First-principles data

AlBN2 (P-62m); r2SCAN+rVV10; volume 11.1 Å³/atom
Be2C (Fm-3m), +1.5% uniaxial strain along [110]; GGA-PBEsol; lowest optical phonon at the zone centre (negative if imaginary) 606.6 cm⁻¹; mean electronic relative permittivity 7.041; long-wavelength refractive index (mean over directions) 2.653; vs experiment: unstrained Be2C (Fm-3m): refractive index 2.635
CaF2-type NiSi₂, uniaxial strain ∥ [111]: +1%; GGA-PBE; lattice constant a 5.451 Å; density 4.710 g/cm³; mean distance to the nearest neighbour 2.357 Å; shortest distance from Si to its first shell of neighbours 2.357 Å; longest distance from Si to its first shell of neighbours 2.371 Å; mean transverse strain -0.271 %; vs experiment: unstrained NiSi2 (Fm-3m): density 4.8 g/cm³ (300 K); unstrained NiSi2 (cubic Fm-3m): a = 5.406 Å (diffraction)
WTiO₅ (Amm2), (001)-plane biaxial strain: -1.2%; GGA-PBEsol; volume 12.7 Å³/atom
ZnSiO₃ (Pbcm); GGA-PBEsol; hole mass (harmonic mean over directions) 1.570 m_e
TaTiN₂ (P3m1); rSCAN; density of states within about 0.2 eV of the Fermi level 0.689 states/eV per atom; mean Fermi velocity 2.783 10⁵ m/s
Ga₂SiTe (P3m1); r2SCAN+rVV10; volume 25.5 Å³/atom
3C-SiC (F-43m), (001) plane strained biaxially by +4.5%, remaining dimensions unchanged; GFN1-xTB (tight binding); calculated smallest direct gap 3.701 eV; vs experiment: unstrained SiC (3C, F-43m): smallest direct gap 6.0 eV (298 K)
Mo₂S₃Se, atomically thin sheet; LDA (remark: doubtful); electron affinity 4.71 eV
MgO (Fm-3m); SevenNet-l3i5 (machine-learned potential); bulk modulus 134 GPa; vs experiment: bulk modulus 167 GPa (room temperature or extrapolated to static limit)
CuInO (C2/m); GGA-PBE (remark: without LO-TO splitting); highest zone-center phonon frequency 634 cm-1
CuCrS2 (R3m), -1% biaxial strain in the (0001) plane; GGA-PBEsol; lattice constant a 3.428 Å; lattice constant c 18.25 Å; density 4.818 g/cm³; mean distance to the nearest neighbour 2.256 Å; shortest distance from S to its first shell of neighbours 2.178 Å; longest distance from S to its first shell of neighbours 2.445 Å; vs experiment: unstrained CuCrS2 (R3m): a = 3.482, c = 18.686 Å (diffraction)
AlInSc₂O₆ (R3), pressure: 4 GPa; r2SCAN+D3(BJ)-ATM; mean electronic relative permittivity 4.078; long-wavelength refractive index (mean over directions) 2.019; birefringence (extraordinary less ordinary index) -0.057
Ni (Fm-3m); GGA-PBE (remark: doubtful); density 8.947 g/cm³; vs experiment: density 8.9 g/cm³ (fcc, 298 K)
AlIn₂P₃ (I-4m2), with the lattice vectors of In₂AlAs₃; HSE06@PBE; calculated smallest direct gap 1.348 eV
VSSe, atomically thin sheet; HSE (remark: doubtful); ionization energy 6.67 eV